First-principles data

compound; symmetry; case; method; remark; result; observed
tetragonal MgZrZn2(1 1 0) surface; No. 123; 6.5 Å thin film; DFT-LDA; -; work function 3.49 eV; -
monoclinic Cu2In2SiS6; No. 9; neutral In antisite on the Si site (In_Si), periodic cell with 44 atoms; r2SCAN meta-GGA; -; "calculated widest gap near the Fermi level 0.894 eV; calculated gap between filled and empty levels 0.000 eV"; -
MnV3Cr3Ru; Pmmm; -; OFR2; -; volume 12.0 Å³ per atom; -
monoclinic Sn5GeSe6; No. 12; neutral Se vacancy defect (Vac_Se) (site 1 of 2), 36-atom cell, chemical potentials of the pure elements; DFT-LDA; doubtful: it includes the strain energy of another functional's geometry; formation energy 2.18 eV; -
tetragonal Zn2PBr; No. 122; neutral P antisite on the Br site (P_Br), periodic cell with 32 atoms; r2SCAN meta-GGA; doubtful: the moment doesn't fit the electron count, so bands are partly filled on this k-mesh; "net spin moment of the cell 0.667 μB; largest spin moment on one atom 0.131 μB"; -
SnMoO4; I41md; Ta substituting for Mo, 1 in 4; HSE12; not the ground state; "net spin moment of the cell 7 μB; largest spin moment on one atom 1.845 μB"; -
ScSbSe2Te; -; neutral Te antisite on the Sb site (Te_Sb) (site 3 of 3) in a sheet, periodic cell with 30 atoms; DFT-LDA; doubtful; work function 4.60 eV; -
tetragonal Ba2InO3Cl(1 0 0) surface; No. 129; 4.2 Å thin film; HISS; -; ionization potential 6.40 eV; -
monoclinic Y6Si2PTe3; No. 12; neutral C at an interstitial site (C_i), 36-atom cell, chemical potentials of the pure elements; vdW-DF3-opt1; doubtful: it includes the strain energy of another functional's geometry; formation energy 2.04 eV; -
orthorhombic RbKAuSb; No. 38; Te-on-Sb substitution (Te_Sb) (10-fold site), on 1 of 8 sublattice sites; MACE-MPA-0 (machine-learned potential); -; substitution energy -0.76 eV; -
orthorhombic GeS2; No. 43; -; HSE06 hybrid DFT; -; "calculated widest gap near the Fermi level 3.626 eV; calculated gap between filled and empty levels 3.626 eV"; GeS2 (amorphous): optical gap 3.2 eV (298 K, approximate)
zincblende ZnS; No. 216; Co-on-Zn substitution (Co_Zn), on 1 of 27 sublattice sites; r2SCAN meta-GGA; -; "net spin moment of the cell 3 μB; largest spin moment on one atom 2.421 μB"; -
cubic Ba2AuSb; No. 225; neutral Au antisite on the Sb site (Au_Sb), periodic cell with 32 atoms; CAM-B3LYP; doubtful; "calculated widest gap near the Fermi level 1.563 eV; calculated gap between filled and empty levels 1.563 eV; net spin moment of the cell 2 μB"; -
tetragonal CaSc4Zn5(1 1 0) surface; No. 123; 4.7 Å thin film; DFT (PBEsol); -; density of states within about 0.2 eV of the Fermi level 1.353 states/eV per atom; -
RhPt4Al5; P4/m; (101) surface, 8.5 Å film; DFT-LDA; doubtful: it includes the strain energy of another functional's geometry; surface energy 2.00 J/m²; -
orthorhombic BaPtNiAl5; No. 44; -; r2SCAN meta-GGA; -; density of states within about 0.2 eV of the Fermi level 0.298 states/eV per atom; -
cubic Fe11Si5; No. 221; Cd-on-Fe substitution (Cd_Fe) (next to 8 Fe), on 1 of 22 sublattice sites; r2SCAN meta-GGA; -; "mean distance from the doped site to its 8 nearest neighbours 2.508 Å; change in volume per atom 7.151 %"; -
2H-WTe2; P63/mmc; sheet, 3 layers; DFT-LDA; -; calculated band gap 0.95 eV; WTe2 (1T' monolayer, Pmn21): band gap 0.06 eV (monolayer, film, ARPES)
tetragonal RuRh2(0 0 1) surface; No. 139; 11.3 Å thin film; r2SCAN meta-GGA; -; density of states within about 0.2 eV of the Fermi level 1.096 states/eV per atom; -
SrLaAgS2Te; Cmcm; neutral S interstitial, 36-atom cell, from the pure elements; PET-MAD-S 1.6 (machine-learned potential); -; formation energy 0.30 eV; -
rhombohedral BaRh2In(10-10) surface; No. 166; 8.0 Å thin film; MS-PBEl; doubtful: it includes the strain energy of another functional's geometry; surface energy 1.07 J/m²; -
Co4CuGa5; P4/mmm; -; PET-OMat-S (machine-learned potential); -; volume 12.3 Å³ per atom; -
tetragonal Ti4MoNi; No. 123; -; SevenNet-0 (machine-learned potential); without LO-TO splitting; highest zone-center phonon frequency 259 cm⁻¹; -
triclinic Pt4SSe5Te2; No. 1; neutral S antisite on the Pt site (S_Pt) (site 4 of 4), periodic cell with 24 atoms; r2SCAN+rVV10; -; density of states within about 0.4 eV of the Fermi level 0.262 states/eV per atom; -
orthorhombic SrY2Te4; No. 63; -; PET-OMat-S (machine-learned potential); -; formation energy -1.51 eV per atom; -
triclinic Mo2Se3S; No. 2; -; DFT-LDA; -; density of states within about 0.4 eV of the Fermi level 0.333 states/eV per atom; -
monoclinic Mn2Co5; No. 12; -; HSE06 hybrid DFT; -; "density of states within about 0.4 eV of the Fermi level 0.387 states/eV per atom; spin polarisation near the Fermi level -35.35 %; largest spin moment on one atom 3.319 μB"; -
monoclinic Ga5AlAsSb5; No. 6; Sn-on-Ga substitution (Sn_Ga) (site 5 of 5), on 1 of 20 sublattice sites; r2SCAN+SOC; doubtful: it includes the strain energy of another functional's geometry; substitution energy 0.79 eV; -
YAgS2; P-421m; -; SevenNet-0 (machine-learned potential); -; "elastic constant C44 23.89 GPa; Poisson's ratio (Hill average) 0.320; longitudinal speed of sound in a polycrystal 4.426 km/s; transverse speed of sound in a polycrystal 2.278 km/s; elastic Debye temperature 269.7 K"; -
triclinic Ta2NbMo2S10; No. 1; Sb-on-S substitution (Sb_S) (site 5 of 10), on 1 of 20 sublattice sites; MACE-MPA-0 (machine-learned potential); doubtful: it includes the strain energy of another functional's geometry; substitution energy 1.62 eV; -
tetragonal Mg3ZnIn2(1 1 0) surface; No. 123; 6.7 Å thin film; DFT (PBEsol); -; density of states within about 0.2 eV of the Fermi level 0.414 states/eV per atom; -
tetragonal PtNi2Cu3Al6; No. 99; Ag-on-Ni substitution (Ag_Ni) (site 1 of 2), on 1 of 8 sublattice sites; DFT (PBEsol); -; substitution energy 1.55 eV; -